Formula; Symmetry; Functional; Result; experiment
Al3 Ge1 La1; I4mm; r²SCAN; "density ρ 4.691 g cm⁻³; ⟨dNN⟩ 2.727 angstrom; unit-cell parameter a 4.280 angstrom; c 11.30 angstrom; mean distance d_avg of the 5 nearest atoms from the Ge site 2.648 angstrom"; -
calcium tungsten oxide; P2/c; PBEsol; "density ρ 6.285 g cm⁻³; ⟨dNN⟩ 1.916 angstrom; unit-cell parameter a 5.151 angstrom; cell length b 5.737 angstrom; c 5.161 angstrom; cell angle beta (conventional cell) 94.03 degrees"; CaWO4 (I41/a): density 6060 kg/m³
K3 P1 S3; R3m; HSE06; "density ρ 2.054 g cm⁻³; ⟨dNN⟩ 2.573 angstrom; unit-cell parameter a 10.43 angstrom; c 6.290 angstrom; mean distance d_avg of the 14 nearest atoms from the K site 3.677 angstrom"; -
Pt-Au compound PtAu2; Cmcm; r²SCAN; "density ρ 19.43 g cm⁻³; ⟨dNN⟩ 2.795 angstrom; unit-cell parameter a 8.506 angstrom; cell length b 4.946 angstrom; c 4.786 angstrom; mean distance d_avg of the 12 nearest atoms from the Au site 2.879 angstrom"; -
LiKMoO4; I-4; r²SCAN; "density ρ 2.593 g cm⁻³; ⟨dNN⟩ 1.936 angstrom; unit-cell parameter a 5.658 angstrom; c 8.243 angstrom; mean distance d_avg of the 4 nearest atoms from the K site 2.743 angstrom"; -
costibite cobalt antimony sulfide; Pmn2_1; r²SCAN; "density ρ 6.918 g cm⁻³; ⟨dNN⟩ 2.350 angstrom; unit-cell parameter a 3.625 angstrom; cell length b 4.844 angstrom; c 5.817 angstrom; mean distance d_avg of the 4 nearest atoms from the Sb site 2.496 angstrom"; density 6.89 g/cm³ (costibite, calculated from cell, X-ray), a = 3.608, b = 4.873, c = 5.852 Å (diffraction, on the paper's own axes)
MgLu2Zn; P4/mmm; PBEsol; "density ρ 8.083 g cm⁻³; ⟨dNN⟩ 3.027 angstrom; unit-cell parameter a 3.467 angstrom; c 7.513 angstrom; mean distance d_avg of the 13 nearest atoms from the Lu site 3.226 angstrom"; -
Mg-Mo-Cu compound MgMoCu2; P4/mmm; PBEsol; "density ρ 7.401 g cm⁻³; ⟨dNN⟩ 2.675 angstrom; unit-cell parameter a 2.722 angstrom; c 7.488 angstrom; mean distance d_avg of the 12 nearest atoms from the Cu site 2.698 angstrom"; -
Ge1 Ir1 Pd1 Si1; P4mm; r²SCAN; "density ρ 11.10 g cm⁻³; ⟨dNN⟩ 2.583 angstrom; unit-cell parameter a 2.891 angstrom; c 7.150 angstrom; mean distance d_avg of the 13 nearest atoms from the Pd site 2.825 angstrom"; -
Au2 Ge1 Hg1 Te4; I-42m; r²SCAN; "density ρ 7.715 g cm⁻³; ⟨dNN⟩ 2.700 angstrom; unit-cell parameter a 6.395 angstrom; c 12.40 angstrom; mean distance d_avg of the 4 nearest atoms from the Ge site 2.656 angstrom"; -
As4 Bi2 Ga3 In3; P3m1; r²SCAN; "density ρ 6.139 g cm⁻³; ⟨dNN⟩ 2.590 angstrom; unit-cell parameter a 4.313 angstrom; c 21.35 angstrom; mean distance d_avg of the 4 nearest atoms from the Bi site 2.767 angstrom"; -
Mg2 S1 Te4 Zn3; R3m; r²SCAN; "density ρ 4.561 g cm⁻³; ⟨dNN⟩ 2.587 angstrom; unit-cell parameter a 4.311 angstrom; c 53.43 angstrom; mean distance d_avg of the 4 nearest atoms from the Mg site 2.740 angstrom"; -
Sc-W compound ScW5; Cmmm; r²SCAN; "density ρ 16.28 g cm⁻³; ⟨dNN⟩ 2.726 angstrom; unit-cell parameter a 4.486 angstrom; cell length b 9.680 angstrom; c 4.528 angstrom; average distance from the W site to its first coordination shell 2.901 angstrom"; -
Ta-Ag-Pt-Zn compound TaAgPtZn; I-4m2; r²SCAN; "density ρ 14.35 g cm⁻³; ⟨dNN⟩ 2.752 angstrom; unit-cell parameter a 4.305 angstrom; c 6.862 angstrom; mean distance d_avg of the 12 nearest atoms from the Ag site 2.849 angstrom"; -
Sc-Zr-Ga compound ScZr3Ga2; P-4m2; r²SCAN; "density ρ 6.153 g cm⁻³; ⟨dNN⟩ 2.827 angstrom; unit-cell parameter a 4.036 angstrom; c 7.589 angstrom; mean distance d_avg of the 9 nearest atoms from the Ga site 2.900 angstrom"; -
As1 Bi1 P2 Sc4; P2/m; r²SCAN; "density ρ 5.166 g cm⁻³; ⟨dNN⟩ 2.704 angstrom; unit-cell parameter a 6.759 angstrom; cell length b 3.879 angstrom; c 6.822 angstrom; cell angle beta (conventional cell) 109.1 degrees"; -